Calculated properties

When unstrained BAs (zinc blende, F-43m) is measured, the smallest direct gap is 4.12 eV (300 K, spectroscopic ellipsometry). We ran hybrid DFT (HSE06) on cubic BAs [F-43m] (-3% uniaxial strain along [001]) and found that its calculated E<sub>g</sub>^dir is 3.742 eV, its strain energy is 10.24 meV atom⁻¹ and its applied uniaxial stress (σ > 0 for tension) is -7.948 GPa.
When AgLi<sub>2</sub>LaP<sub>2</sub> [P-3m1] (-1.5% uniaxial strain along [0001]) is calculated with Hartree-Fock, the calculated E<sub>g</sub>^dir is 6.056 eV.
When Cs<sub>2</sub>BaCd<sub>2</sub>Se<sub>4</sub> [C2/m] (+2.4% uniaxial strain along [100]) is calculated with GLLB-SC, the calculated E<sub>g</sub>^dir is 3.177 eV.
When IrTaO<sub>4</sub> [I4<sub>1</sub>md] is calculated with DFT-LDA, the calculated E<sub>g</sub>^dir is 0.956 eV.
We ran HSE12s on HfSi<sub>2</sub>C<sub>3</sub> [P3m1] and found that its calculated E<sub>g</sub>^dir is 1.764 eV.
We ran hybrid DFT (HSE06) on LiVF<sub>6</sub> [C2/m] (+2.4% uniaxial strain along [001], other dimensions held) and found that its calculated E<sub>g</sub>^dir is 4.961 eV.
When SbF<sub>3</sub> [Ama2] (at 0.5 GPa) is calculated with DD-RSH-CAM, the calculated E<sub>g</sub>^dir is 8.025 eV.
When NaN<sub>3</sub> [P4/mmm] is calculated with DFT (PBEsol), the calculated E<sub>g</sub>^dir is 2.626 eV.
We ran hybrid DFT (HSE06) on Li3BN2 [P42/mnm] (at 5 GPa) and found that its calculated E<sub>g</sub>^dir is 5.311 eV.
We ran DFT (r2SCAN) on KIF2 [P63/mmc] (+3% biaxial strain in the (10-10) plane) and found that its calculated E<sub>g</sub>^dir is 2.016 eV.
When In<sub>3</sub>PAsSb [Imm2] is calculated with DFT (r2SCAN) (remark: doubtful: the gap is so narrow that the bands may be crossed or inverted), the calculated E<sub>g</sub>^dir is 0.094 eV.
When MgBe<sub>2</sub>As<sub>2</sub> [P-3m1] is calculated with hybrid DFT (HSE06), the calculated E<sub>g</sub>^dir is 3.159 eV.
We ran hybrid DFT (HSE06) on BeSiP2 [I-42d] and found that its calculated E<sub>g</sub>^dir is 1.888 eV.
We ran evGW@r²SCAN on SiSn [I212121] and found that its calculated E<sub>g</sub>^dir is 0.638 eV.
When Zn3CdSSe2Te [P1] is calculated with DFT (r2SCAN), the calculated E<sub>g</sub>^dir is 1.504 eV.
We ran HISS on Ga<sub>3</sub>AlPN<sub>3</sub> [Pm] and found that its calculated E<sub>g</sub>^dir is 1.384 eV.
We ran DFT (PBEsol) on NaSrScF<sub>6</sub> [P312] (remark: doubtful: two programs disagree under PBEsol) and found that its calculated E<sub>g</sub>^dir is 7.176 eV.
We ran M05 on GaAl2BN4 [I-4] (at 4 GPa) and found that its calculated E<sub>g</sub>^dir is 5.185 eV.
Experiment gives AgCuIn2Se4 (alloy, I-42d) a band gap of 1.14 eV (film, optical absorption). When AgCuIn<sub>2</sub>Se<sub>4</sub> [I-4] (at 4 GPa) is calculated with PBEsol0, the calculated E<sub>g</sub>^dir is 1.480 eV.
When BBr<sub>3</sub> [P6<sub>3</sub>/m] (at 4 GPa) is calculated with vdW-DF-cx, the calculated E<sub>g</sub>^dir is 3.047 eV.
Measurements on unstrained AgAlS2 (chalcopyrite, I-42d) find a band gap of 3.13 eV. We ran DD-RSH-CAM on AgAlS2 [P3m1] (+1.5% biaxial strain in the (11-20) plane, other dimensions held) and found that its calculated E<sub>g</sub>^dir is 2.998 eV.
We ran DFT (r2SCAN) on CdHgZn2S4 [P-42m] and found that its calculated E<sub>g</sub>^dir is 1.364 eV.
When AlB<sub>3</sub>N<sub>4</sub> [P-4m2] (+1.2% biaxial strain in the (001) plane) is calculated with B1WC, the calculated E<sub>g</sub>^dir is 4.610 eV.
When Ga3BP4 [R3m] (-2% uniaxial strain along [0001]) is calculated with rVV10, the calculated E<sub>g</sub>^dir is 0.597 eV.